Simulation summary

DFT-PBE predicts that Br substituting for Se in a sheet of VSe2 (4.17% Br) (remark: doubtful) has a highest spin moment of any atom of 0.814 μB. DFT-PBEsol predicts that the (100) surface of HfZrTi2N4 [I4/mmm] (6.6 Å film) has a surface energy γ of 1.50 J m-2. hybrid DFT (HSE06) predicts that the (110) surface of zinc-blende ScN [F-43m] (10.3 Å film) has a calculated band gap Eg of 2.40 eV. In experiments on bulk ScN (rock salt, Fm-3m), the band gap is 1.2 eV (ARPES). HSE06@PBE predicts that the (1 0 0) facet of orthorhombic ordered Cd0.5Zn0.5O [#31] (film 8.5 angstroms in thickness) has an ionization energy of 7.14 eV. r2SCAN+rVV10 gives the (010) surface of Fe3CoPdNi [Amm2] (3.6 Å film) a calculated band gap Eg of 0.00 eV. DFT-PBE gives lithium incorporated on the tin sublattice in tetragonal F2Sn [#92] (1 out of 8) a substitution energy E_sub of -0.32 eV. DFT-PBEsol gives the (001) surface of pyrite-type SnO2 [Pa-3] (7.7 Å film) a calculated band gap Eg of 0.80 eV. In the lab, bulk SnO2 (phase not stated) shows a band gap of 3.6 eV (bulk, approximate). DFT (r2SCAN) predicts that neutral hydrogen in an interstitial position in cubic Nb [#229] (32-atom supercell, referenced to the pure elements) has an E_form of -0.51 eV. DFT-PBE gives the (0 0 1) facet of monoclinic NiPt2Te3 [#12] (film 7.6 angstroms in thickness) a density of electronic states g(E) within roughly 0.2 eV on either side of the Fermi level of 0.374 states/eV per atom. DFT-PBEsol gives trigonal Al2Co [#164] a lowest zone-center optical phonon frequency (negative if imaginary) of 172.1 cm⁻¹. DFT-PBE predicts that the (0 1 0) facet of orthorhombic CoFeNi [#44] (film 8.8 angstroms in thickness) (remark: doubtful: it includes the strain energy of another functional's geometry) has a surface energy γ of 2.36 J m-2. PET-OMat-S (machine-learned potential) gives the (11-20) facet of alpha-AlLiO2 (film 5.6 angstroms in thickness) a surface energy γ of 1.86 J m-2.